Simulation summary

- ordered Pb2MgSe2.5Te0.5 in P-3m1, constrained to the Pb4Cd2Se5Te lattice: WC calculated E_g^dir 0.373 eV
- Ru8Si in I4/mmm: r²SCAN electronic DOS in a window of about ±0.2 eV centered on the Fermi energy 0.884 states/eV per atom
- KAlTe2 in P4_2/m: PBEsol modulus of rigidity (Hill average) 2.15 GPa, Hill Young's modulus E_H 5.77 GPa, energy relative to the C2/c phase 44.16 meV atom⁻¹, Poisson's ratio (Voigt–Reuss–Hill average) 0.345, longitudinal wave velocity of the polycrystalline aggregate 1.780 km s⁻¹
- Hf3Ti2Se7Te3 in P3m1: r2SCAN+D3(BJ) ρ 6.818 g/cc, ⟨d_NN⟩ 2.660 angstrom, cell parameter a 3.732 angstrom, lattice parameter c 31.63 angstrom, average distance from the Ti site to its 6 nearest neighbors 2.633 angstrom
- CoMn3 in P4/nmm: HISS (remark: doubtful) highest spin magnetic moment among all atomic sites 3.786 μ_B
- LiNbO3-type ZnSnO3 in R3c: PBEsol formation energy -1.6 eV per atom
- Ga3BN3P in Cm: mBEEF electronic DOS in a window of about ±0.2 eV centered on the Fermi energy 0.014 states/eV per atom
- ordered Hf0.2Ti0.8N in I4/mmm: PBEsol formation energy -1.9 eV per atom
- GeSi2 in P-3m1, biaxially strained by +1.2% in the (0001) plane: HSE06 calculated E_g^dir 0.963 eV, strain energy 3.957 meV atom⁻¹, half-trace of the in-plane stress tensor (compression negative) 2.626 GPa
- ZnIn4Sb4S in R3m: r²SCAN mean atomic volume 32 Å³/atom
- BaNiCu2 in R3m, biaxially strained by -2% in the (0001) plane: r²SCAN ε_zz (z normal to the (0001) plane) 0.981 %
- stannite Cu2HgGeS4 in I-42m, -1% uniaxial strain along [100]: HSE06 mean atomic volume 20 Å³/atom [expt.: unstrained Cu2HgGeS4 (I-42m): volume 19.84 Å³/atom (diffraction)]